DFT results

Na2BaGeSSe3 (Cm, no. 8), +1% biaxial strain in the (001) plane / PBEsol / calculated bandgap: 1.54 eV
Zn4InPbSi2As8 (Amm2), +1% uniaxial strain along [010] / LDA / calculated bandgap: 0.00 eV
MgBaC2N4 (R-3m, no. 166) / DD-r²SCANH / calculated bandgap: 4.62 eV
BaGeSi (P213, no. 198) / OFR2 / calculated bandgap: 0.19 eV
AlCoNO (Pmc21, no. 26) / HSE06 (remark: not the ground state) / calculated bandgap: 3.01 eV
TeO2 (Ima2, no. 46) / HSE06 / calculated bandgap: 3.89 eV; vs experiment: TeO2 (amorphous): optical gap 3.79 eV (bulk glass)
CH6N4O4 (P21/c, no. 14) / HSE06+D3 / calculated bandgap: 3.61 eV
Y2S2Se (R-3m, no. 166) / r²SCAN+D3(BJ) / calculated bandgap: 2.74 eV
Ga5IrFe4 (P4/mmm, no. 123) / PBEsol+DMFT / calculated bandgap: 0.00 eV
Ba9Ge4O (I4/m), +1.5% uniaxial strain along [001], other dimensions held / HSE06 / calculated bandgap: 0.37 eV
tetragonal rutile SnO2, +1.6% uniaxial strain along [110] / HSE06 / calculated bandgap: 2.83 eV; vs experiment: unstrained SnO2 (rutile, P42/mnm): band gap 3.8 eV (powder, UV-vis-NIR diffuse reflectance)
SnZrHfS3Se3 (Cm, no. 8), on the lattice of HfZrTiS3Se3 / LDA (VWN) (remark: doubtful: the gap is so narrow that the bands may be crossed or inverted) / calculated bandgap: 0.11 eV